[PBE+U] trigonal Ag1 Cd1 Cr1 F6 in No. 163: formation energy = -2.44 eV/atom
[r2SCAN+rVV10] monoclinic C1 Si6 Sn1 in No. 8 (remark: doubtful: it includes the strain energy of another functional's geometry): formation energy = 0.22 eV/atom
[SevenNet-0 (machine-learned potential)] rhombohedral Al1 Ga2 In1 Sb4 in No. 160: formation energy = -0.14 eV/atom
[r2SCAN+rVV10] rhombohedral tungsten dioxide in No. 160: formation energy = -2.09 eV/atom; vs expt.: WO2 (P21/c): formation enthalpy = -589.5 kJ/mol (298.15 K)
[optB88-vdW] orthorhombic Mo3 Te8 W1 in No. 44: formation energy = -0.13 eV/atom
[LDA] rhombohedral C1 Cr1 N1 Zr1 in No. 160 (remark: not the ground state; doubtful: it includes the strain energy of another functional's geometry): formation energy = -0.99 eV/atom
[MACE-MPA-0 (machine-learned potential)] Pb2ZrHfO6 in P4/mmm: formation energy = -2.62 eV/atom
[PBE+D3(BJ)] rhombohedral F2 K1 Na1 in No. 166: formation energy = -2.78 eV/atom
[MACE-MPA-0 (machine-learned potential)] tetragonal As2 Bi2 Zn4 Zr1 in No. 123: formation energy = -0.05 eV/atom
[SevenNet-l3i5 (machine-learned potential)] cubic copper sulfate in No. 216: formation energy = -0.95 eV/atom; vs expt.: CuSO4 (chalcocyanite, Pnma): formation enthalpy = -771.4 kJ/mol (298.15 K)
[SevenNet-l3i5 (machine-learned potential)] orthorhombic germanium difluoride in No. 19 (remark: doubtful: it includes the strain energy of another functional's geometry): formation energy = -2.12 eV/atom; vs expt.: formation enthalpy = -157.3 kcal/mol (single crystal, 298 K, fluorine bomb calorimetry)
[LDA] perovskite sodium zinc fluoride: formation energy = -2.78 eV/atom; vs expt.: formation enthalpy = -1341 kJ/mol (powder, 298 K, quantitative DTA of the reaction NaF + ZnF2)
[PET-OMat-S (machine-learned potential)] orthorhombic Co1 Ni1 Si2 in No. 25: formation energy = -0.45 eV/atom
[PBEsol] hexagonal Mg2 O3 Zn1 in No. 186: formation energy = -2.30 eV/atom
[r2SCAN] trigonal Al1 In1 N3 Y1 in No. 164, P-3m1 site ordering, fraction of unlike pairs = 33%: formation energy = -0.92 eV/atom
[PBEsol] YFeS3 in Pm-3m: formation energy = -0.85 eV/atom